HSE06 predicts that trigonal S1 Se1 Zn2 (P3m1, no. 156) (under uniaxial strain of -1% in the [11-20] direction) has a calculated band gap of 2.67 eV.

PBEsol predicts that hexagonal Li1 Mg7 (P-6m2, no. 187) (+0.5% (0001) biaxial strain) has a calculated band gap of 0.00 eV.

PBE0@PBE gives LaYHf2O7 (Imma) (-1% biaxial strain in the (100) plane) a calculated band gap of 6.21 eV.

HSE06 gives triclinic La4 Lu1 O12 Sc3 (P-1, no. 2) (under uniaxial strain of +1% in the [001] direction) a calculated band gap of 5.87 eV.

LDA predicts that InAl3N4 (P3m1) has a calculated band gap of 1.36 eV.

PBE+D3(BJ) gives tetragonal mercury monobromide (I41/amd, no. 141) a calculated band gap of 0.00 eV.

optB88-vdW predicts that RbLaF4 (R-3m) has a calculated band gap of 6.29 eV.

PBEsol predicts that monoclinic titanium orthosilicate (C2, no. 5) (+2% (010) biaxial strain) has a calculated band gap of 3.45 eV.

HSE06@PBE gives a nanosheet of Sb2 Se2 Te1 (in-plane ε_xx = ε_yy = +0.8%) a calculated band gap of 1.06 eV.

PBE gives tetragonal Cu3 Mn1 Sb2 (P4mm, no. 99) a calculated band gap of 0.00 eV.

PBE predicts that rhombohedral C2 Si1 Ti1 (R3m, no. 160) has a calculated band gap of 1.28 eV.

HSE06 gives monoclinic BST 50/50 (Pm, no. 6) (under uniaxial strain of -3% in the [100] direction) a calculated band gap of 3.31 eV. In experiments on Ba0.5Sr0.5TiO3 (alloy, Pm-3m), the optical gap is 3.96 eV (film).

GFN1-xTB (tight binding) gives trigonal C4 Ge4 Si7 Sn1 (P3m1, no. 156) (+1.6% (0001) biaxial strain) a calculated band gap of 0.00 eV.

rev-vdW-DF2 gives monoclinic Cd1 Cl4 Sn1 (C2/m, no. 12) a calculated band gap of 2.79 eV.

HSE06@PBE gives tetragonal Ba1 O6 Sn1 Zr2 (P4/mmm, no. 123) a calculated band gap of 4.29 eV.

WC predicts that trirutile-type magnesium ditantalate has a calculated band gap of 2.82 eV. Experimentally, it has a band gap of 4.28 eV (absorption edge in optical transmission).

HSE06@PBE predicts that trigonal Ga1 P3 Sb2 (P3m1, no. 156) has a calculated band gap of 0.56 eV.

HSE06 predicts that a nanosheet of O1 Se2 Y2 (using the Bi2OSe2 cell parameters) has a calculated band gap of 1.21 eV.

PBEsol gives orthorhombic Ge2 Ni1 Si2 V1 (F222, no. 22) a calculated band gap of 0.00 eV.

PBEsol gives monoclinic Al3 Cd2 In1 O8 (Cm, no. 8) (+4.5% (001) biaxial strain) a calculated band gap of 0.95 eV.

PBEsol predicts that tetragonal Al2 Ca1 O6 Pb1 (P4/mmm, no. 123) (at a pressure of 1.5 GPa) has a calculated band gap of 0.00 eV.

PBE+D3(BJ) predicts that trigonal Ga3 In1 Te4 (P3m1, no. 156) (+1% (0001) biaxial strain) (remark: doubtful: the gap is so narrow that the bands may be crossed or inverted) has a calculated band gap of 0.06 eV.

LDA gives orthorhombic F1 H7 Mg4 (Amm2, no. 38) (under uniaxial strain of -1% in the [010] direction) a calculated band gap of 3.59 eV.

PBE+D3(BJ) gives Pt3TeSe5 (P3m1) (+4.5% biaxial strain in the (0001) plane, other dimensions held) a calculated band gap of 0.00 eV.